Crystal; Symmetry; System; Method; Remark; Result; experiment
Cu5Au2; C2/m; -; GGA-PBEsol; -; "lattice constant a 8.704 Å; lattice constant b 2.719 Å; lattice constant c 7.778 Å; density 12.86 g/cm³; mean distance to the nearest neighbour 2.548 Å; β of the conventional cell 93.22 °"; -
GaBa3N3; P63/m; (0001) slab, 5.7 Å thin film; PBE0@PBE; -; theoretical smallest direct gap 2.444 eV; -
SnGeO4; P21/c; (010) slab, 7.4 Å thin film; GGA-PBE; -; electron affinity 6.3 eV; -
Mo2TiHfSi4; C2/m; neutral B in an interstitial position (B_i), 32-atom supercell; r²SCAN; -; largest shift of a host atom 0.269 Å; -
AlPdY; P31m; Co replacing Pd (Co_Pd) (9-fold site), site fraction 1/9; GGA-PBEsol; -; density of states within about 0.4 eV of the Fermi level 0.685 states/eV per atom; -
epsilon-CoSi; -; neutral Co monovacancy (V_Co), Si-rich limit, 32-atom supercell; PW91; -; defect formation energy 0.2 eV; -
ZnMg2O3; Immm; -; GGA-PBEsol; -; "lattice constant a 2.997 Å; lattice constant b 4.229 Å; lattice constant c 8.970 Å; density 4.733 g/cm³; mean distance to the nearest neighbour 2.103 Å; mean distance from Zn to its 6 nearest neighbours 2.133 Å"; -
Ni2Co2FeAl3; I4mm; neutral Ni monovacancy (V_Ni), 32-atom cell, chemical potentials of the pure elements; PET-OMat-S (machine-learned potential); -; defect formation energy 1.3 eV; -
SnSiO4; Cmmm; (010) surface, 6.4 Å film; rev-vdW-DF2; -; theoretical band gap 1.7 eV; -
ZnCdMg2O4; P4/mmm; neutral Cd on the Zn site (Cd_Zn), 32-atom cell, chemical potentials of the pure elements; r²SCAN; -; defect formation energy 0.6 eV; -
NbMoAlC; P-6m2; neutral Mo vacancy, 32-atom cell; GGA-PBE; -; density of states within about 0.4 eV of the Fermi level 0.409 states/eV per atom; -
Ge3C; P2/m; -; WC; -; density of states within about 0.4 eV of the Fermi level 0.174 states/eV per atom; -
Li2BaMgP2O8; P-3; Si substituting for P, 1 in 6; GGA-PBEsol; -; "lattice constant a 5.058 Å; lattice constant c 7.073 Å; mean distance from the doped site to its 4 nearest neighbours 1.639 Å; change in volume per atom 0.827 %"; -
AlIn2Ga9Se3S9; P31m; -; LDA; -; mean electron mass 0.15 electron masses; -
MoSTe; P-3m1; sheet, 3 layers; optB86b-vdW; doubtful: the gap is so narrow that the bands may be crossed or inverted; theoretical smallest direct gap 1.352 eV; -
Si3CGe2; P3m1; -; SevenNet-0 (machine-learned potential); -; volume 17 Å³ per atom; -
ZrO2; P42/nmc; (100) slab, 5.4 Å thin film; HSE06@PBE; -; theoretical band gap 4.4 eV; bulk ZrO2 (tetragonal, P42/nmc): band gap 5.8 eV
Hf3La4O12; R-3; -; GGA-PBEsol; -; mean electron mass 1.47 electron masses; -
SnSiGe8C2; Cm; -; PET-OMat-S (machine-learned potential); -; "transverse speed of sound in a polycrystal 3.015 km/s; elastic Debye temperature 365.4 K"; -
LaOF; F-43m; -; GGA-PBE; -; theoretical smallest direct gap 4.870 eV; -
GeBiSbTe4; R3m; two-dimensional crystal, 1L; B3LYP; -; theoretical band gap 1.0 eV; bulk GeBiSbTe4 (trigonal, R-3m): band gap 0.2 eV
L12 Pt3V; -; (111) slab, 6.8 Å thin film; r²SCAN; doubtful; surface energy 2.0 J/m²; -
ScAuGe; P63mc; neutral Au-on-Sc antisite, 36-atom cell; r²SCAN; -; "mean outward shift of the defect site's first shell of neighbours -0.005 Å; largest shift of a host atom 0.121 Å"; -
NbNaSe2; P63/mmc; (11-20) slab, 7.0 Å thin film; GGA-PBEsol; -; electron affinity 3.5 eV; -
In3N2As; Imm2; (100) slab, 7.5 Å thin film; LDA; -; ionization potential 5.1 eV; -
Sb2Te3; R-3m; -; PBE+D3(BJ); -; "lattice constant a 4.274 Å; lattice constant c 29.82 Å; density 6.614 g/cm³; mean distance to the nearest neighbour 3.035 Å; mean spacing of the layers 9.940 Å"; a = 4.264 Å (rhombohedral layered (R-3m), hexagonal cell), density 6.5 g/cm³ (300 K)
SnMg4SiO8; F-43m; -; r²SCAN; doubtful; hole mass (harmonic mean over directions) 2.027 m_e; -
Al2CuRu; Cmme; (110) slab, 4.3 Å thin film; GGA-PBE; -; surface energy 1.6 J/m²; -
MoNbAs2; P-3m1; neutral As monovacancy (V_As) (site 2 of 2), 32-atom cell, chemical potentials of the pure elements; TPSS; doubtful: it includes the strain energy of another functional's geometry; defect formation energy 3.2 eV; -
Zn2MgS3; P3m1; (11-20) slab, 7.7 Å thin film; HSE; -; theoretical smallest direct gap 3.904 eV; -
InAlGa6P6As2; P1; -; GGA-PBEsol; -; volume 21 Å³ per atom; -
theta-Al2O3; -; (100) slab, 17.2 Å thin film; HSE06@PBE; -; ionization potential 8.2 eV; -